Compound & Space group & System & Method & Computed band gap [eV] & experiment \\
\hline
rokühnite (H$_{4}$FeO$_{2}$Cl$_{2}$) & - & - & DFT-PBE & 0.0 & - \\
orthorhombic W$_{2}$IrPt & No. 25 & +2% [010] uniaxial strain & DFT-PBEsol & 0.0 & - \\
monoclinic WMo$_{5}$Cr$_{2}$N$_{8}$ & No. 8 & - & DFT-r2SCAN & 0.0 & - \\
3C-SiC & - & - & GW (G₀W₀@PBE) & 2.2 & band gap = 2.2 eV (3C, 298 K) \\
monoclinic BaPbHf$_{2}$O$_{6}$ & No. 8 & - & GW (G₀W₀@PBE) & 4.5 & - \\
trigonal CuAlO$_{2}$ & No. 156 & - & TPSS & 0.0 & - \\
TaSi3C4 & P3m1 & +1.6% uniaxial strain along [0001] & GFN1-xTB (tight binding) & 0.0 & - \\
Na2MoO4 & Cmcm & - & B3LYP & 6.2 & Na2MoO4 (Fd-3m): optical gap = 4.57 eV (absorption edge from [F(R)hv]^2 plot, UV-Vis diffuse reflectance) \\
Hf3WCN3 & P4mm & - & DFT (LDA) & 0.0 & - \\
trigonal ordered HfS$_{0.5}$Se$_{1.5}$ & No. 156 & - & DFT-HSE06 & 1.0 & HfS0.5Se1.5 (alloy, P-3m1): band gap = 1.35 eV (300 K, optical absorption edge) \\
Nb2O5 & Cmmm & - & DFT-PBE & 1.5 & Nb2O5 (phase not stated): band gap = 3.4 eV (n-type) \\
perovskite CsCaCl$_{3}$ & - & +3% equibiaxial strain in (110) & GW (G₀W₀@PBE) & 7.7 & - \\
monoclinic Na$_{3}$AlP$_{2}$ & No. 15 & -4.5% equibiaxial strain in (001) & DFT-r2SCAN & 2.0 & - \\
Ta3VO10 & Pm & on the lattice of Ta3NbO10 & DFT-HSE06 & 2.9 & - \\
H2FeO2 & - & sheet & DFT-PBEsol & 0.0 & - \\
orthorhombic Ba$_{3}$ZrTi$_{2}$O$_{9}$ & No. 25 & pressure: 10 GPa & PW91 & 2.2 & - \\